crystal	space group	method	average volume per atom [Å3/atom]	experimental value
ordered Si$_{0.75}$Ge$_{0.25}$O$_{2}$	P$\bar{4}$	PET-OMAD-S (machine-learned potential)	15.3	-
AuAg$_{3}$In$_{8}$	Pm$\bar{3}$m	r2SCAN	23.9	-
Ta$_{3}$Ru$_{3}$GeSi$_{2}$	P$\bar{6}$2m	r2SCAN	14.9	-
Ba3Ti2MnO9	P-3m1	PBEsol	12.2	-
ordered In$_{0.6}$Ga$_{0.4}$As$_{0.5}$P$_{0.3}$Sb$_{0.2}$	Cm	SevenNet-l3i5+D3(BJ) (machine-learned potential)	26.4	-
Ta$_{2}$Co	I4/mcm	r2SCAN	15.3	volume 15.49 Å³/atom (diffraction)
YNbO$_{4}$	I4$_{1}$/amd	PBEsol	14.4	YNbO4 (C2/c): volume 12.22 Å³/atom (diffraction)
HoSI	Pmmn	rVV10	33.7	-
orthorhombic LuGaO$_{3}$	-	MACE-MPA-0 (machine-learned potential)	10.9	-
Ni3Sn2	R-3m	PBEsol	15.1	-
La2PdCu	Amm2	r2SCAN	25.5	-
Cs$_{2}$PbGe$_{2}$Te$_{4}$	C2/m	SevenNet-l3i5 (machine-learned potential)	38.6	-
Fe$_{5}$Ga	C2/m	PBEsol	11.3	-
Hf$_{5}$ZrSi$_{3}$	Amm2	r2SCAN	19.0	-
NP-LaPdSn	-	PET-MAD-S 1.6 (machine-learned potential)	24.5	-
Na$_{3}$SbO$_{4}$	P4$_{1}$22	r2SCAN	12.1	Na3SbO4 (P2/c): volume 12.21 Å³/atom (diffraction)
La$_{5}$YC$_{3}$Se$_{3}$	Cm	PBEsol	23.2	-
Pd$_{2}$In$_{3}$Pb	Fmm2	PBEsol	20.6	-
La$_{2}$Si$_{2}$O$_{7}$	C2/m	BEEF-vdW	15.1	La2Si2O7 (P-1): volume 13.17 Å³/atom (diffraction)
MnFe$_{3}$PdNi$_{5}$	Pmm2	SevenNet-l3i5 (machine-learned potential)	11.7	-
LuSF	R$\bar{3}$m	r2SCAN	18.3	volume 18.72 Å³/atom (diffraction)
Ta$_{4}$Mo$_{2}$Zn$_{3}$Ga	Amm2	r2SCAN	15.8	-
Rh2Sn3Pb	Fmm2	CHGNet 0.3.0 (machine-learned potential)	21.2	-
NbAu$_{6}$Zn	P4/mmm	r2SCAN	17.3	-